## Na2TaNbO6 [R3]
GGA-PBE results
theoretical energy band gap: 2.50 eV

## Sr2VSi3 [Fddd]
GGA-PBE results
enthalpy of formation: -0.17 eV/atom

## GeSi3 [P3m1], +1.6% uniaxial strain along [0001], other dimensions held
GFN1-xTB (tight binding) results
strain energy: 2.816 meV atom⁻¹
σ_uniaxial (tensile > 0): 2.454 GPa

## BaCaTi2O6 [P4mm]
vdW-DF-cx results
V/N: 12.2 Å³/atom

## Fe2PtCo [Pmm2]
r²SCAN results
density of states within about 0.4 eV of the Fermi energy: 0.757 states/eV per atom
spin polarisation of the electronic states near the Fermi level: -63.74 %
largest atomic spin magnetic moment: 3.028 μB

## BN, free-standing 2D crystal
DFT-LDA results
valence band maximum below the vacuum level: 6.13 eV

## rhombohedral BaTiO3 [R3m]
r²SCAN results
enthalpy of formation: -3.42 eV/atom
measured: BaTiO3 (P4mm): formation enthalpy -1659.8 kJ/mol (298 K)

## InGa2As3 [P6_3mc]
r²SCAN results
V/N: 24.6 Å³/atom

## InGaO3 [R-3]
r2SCAN+rVV10 results
V/N: 11.0 Å³/atom
measured: InGaO3 (P63/mmc): volume 11.42 Å³/atom (diffraction)

## ScPb2TaO6 [Pmm2], +2% uniaxial strain along [001], other dimensions held
r²SCAN results
average electron effective mass: 0.36 m0

## Sc2AlN3 [Immm], -1.5% biaxial strain in the (001) plane
CHGNet 0.3.0+D3(BJ) (machine-learned potential) results
lowest ω_opt(Γ) (< 0 if imaginary): 177.4 1/cm

## MoSeTe [Imm2], Imm2 order with 65% unlike pairs
rev-vdW-DF2 results
hole effective mass (harmonic mean over directions): 1.424 m0
energy relative to the ordered C2/m structure: -1.165 meV atom⁻¹